Calculations on TlAlPAs [P3m1] with PET-OMAD-S (machine-learned potential) yield an elastic modulus C44 of 23.44 GPa, a ν (Hill average) of 0.296, a longitudinal sound speed in the polycrystalline material of 4.172 km/s, a transverse acoustic velocity v_T in polycrystalline form of 2.247 km/s and an elastic Debye temperature θ_D of 255.7 K.
Calculations on Fe3Pb2 [R-3m] with EAM (force field) yield an elastic modulus C44 of 23.73 GPa, a ν (Hill average) of 0.353, a longitudinal sound speed in the polycrystalline material of 3.379 km/s, a transverse acoustic velocity v_T in polycrystalline form of 1.609 km/s and an elastic Debye temperature θ_D of 203.5 K.
Calculations on Ta₃W₂C₅ [I4/mmm] with PET-OMAD-S (machine-learned potential) yield an elastic modulus C44 of 102.0 GPa, a ν (Hill average) of 0.303, a longitudinal sound speed in the polycrystalline material of 5.895 km/s, a transverse acoustic velocity v_T in polycrystalline form of 3.134 km/s and an elastic Debye temperature θ_D of 473.4 K.
With PBE, we obtain for AuAl₅S₈ [F-43m] an elastic modulus C44 of 49.37 GPa, a ν (Hill average) of 0.328, a longitudinal sound speed in the polycrystalline material of 5.978 km/s, a transverse acoustic velocity v_T in polycrystalline form of 3.024 km/s and an elastic Debye temperature θ_D of 379.2 K.
Calculations on InGa₄AlAs₆ [P3m1] with PET-MAD-S 1.6 (machine-learned potential) yield an elastic modulus C44 of 30.11 GPa.
With GFN1-xTB (tight binding), we obtain for ordered Ge₀.₂₅Si₀.₇₅ [P3m1] an elastic modulus C44 of 32.02 GPa.
Calculations on ZrB₂ [P6/mmm] (in the unit cell of TaB₂) with PET-OMat-S (machine-learned potential) yield an elastic modulus C44 of 361.7 GPa, a ν (Hill average) of 0.173, a longitudinal sound speed in the polycrystalline material of 10.49 km/s, a transverse acoustic velocity v_T in polycrystalline form of 6.595 km/s and an elastic Debye temperature θ_D of 1031 K. In experiments on unstrained ZrB2 (P6/mmm), the Poisson's ratio is 0.11 (polycrystal) and the Debye temperature is 585 K. In experiments on unstrained ZrB2 (hexagonal, P6/mmm), the C44 is 248 GPa.
Calculations on Hg₃S₂Se [P3m1] with PET-OMAD-S (machine-learned potential) yield an elastic modulus C44 of 11.88 GPa, a ν (Hill average) of 0.383, a longitudinal sound speed in the polycrystalline material of 3.058 km/s, a transverse acoustic velocity v_T in polycrystalline form of 1.334 km/s and an elastic Debye temperature θ_D of 150.5 K.
With GFN1-xTB (tight binding), we obtain for wurtzite AlAs [P6₃mc] (in the unit cell of GaAs) an elastic modulus C44 of 20.77 GPa, a ν (Hill average) of 0.193, a longitudinal sound speed in the polycrystalline material of 4.366 km/s, a transverse acoustic velocity v_T in polycrystalline form of 2.694 km/s and an elastic Debye temperature θ_D of 306.4 K. Experimentally, unstrained AlAs (F-43m) has a longitudinal speed of sound of 5.7 km/s (approximate, derived from GaAs/AlAs superlattice line frequencies with elastic model, along growth axis, Raman folded acoustic phonons). Experimentally, unstrained AlAs (sphalerite, F-43m) has a Debye temperature of 417 K. Experimentally, unstrained AlAs (zincblende, F-43m) has a Poisson's ratio of 0.3.
With PBE, we obtain for Pb4SSe2Te [P3m1] an elastic modulus C44 of 9.12 GPa.
Calculations on Mn2FePd [P4/mmm] with SevenNet-l3i5 (machine-learned potential) yield an elastic modulus C44 of 50.86 GPa, a ν (Hill average) of 0.378, a longitudinal sound speed in the polycrystalline material of 5.446 km/s, a transverse acoustic velocity v_T in polycrystalline form of 2.411 km/s and an elastic Debye temperature θ_D of 337.9 K.
Calculations on ordered GaTe₀.₅Se₀.₅ [P-3m1] with MACE-MPA-0+D3(BJ) (machine-learned potential) yield an elastic modulus C44 of 13.92 GPa and a ν (Hill average) of 0.250.
Calculations on gray antimony (Sb) with PBE yield an elastic modulus C44 of 28.06 GPa. In experiments on it, the C44 is 39.3 GPa (single crystal, 295 K).
With EAM (force field), we obtain for γ-TiAl [P4/mmm] an elastic modulus C44 of 27.45 GPa, a ν (Hill average) of 0.355, a longitudinal sound speed in the polycrystalline material of 5.289 km/s, a transverse acoustic velocity v_T in polycrystalline form of 2.511 km/s and an elastic Debye temperature θ_D of 324.6 K. Measurements on TiAl (γ, P4/mmm) find a Poisson's ratio of 0.238.
With LDA, we obtain for LiInTe₂ [P3m1] (remark: doubtful) an elastic modulus C44 of 5.96 GPa, a ν (Hill average) of 0.364, a longitudinal sound speed in the polycrystalline material of 2.759 km/s, a transverse acoustic velocity v_T in polycrystalline form of 1.277 km/s and an elastic Debye temperature θ_D of 136.3 K.
With PBE, we obtain for rock-salt TiC [Fm-3m] an elastic modulus C44 of 169.9 GPa, a ν (Hill average) of 0.210, a longitudinal sound speed in the polycrystalline material of 10.02 km/s, a transverse acoustic velocity v_T in polycrystalline form of 6.072 km/s and an elastic Debye temperature θ_D of 921.8 K. Experimentally, it has a C44 of 175 GPa, a Poisson's ratio of 0.19 (ceramic, 298 K, hot-pressed, pulse echo overlap), a longitudinal speed of sound of 10.03 km/s (298 K), a transverse speed of sound of 6.1 km/s (ceramic, 96% dense, pulse-echo ultrasonic) and a Debye temperature of 923 K.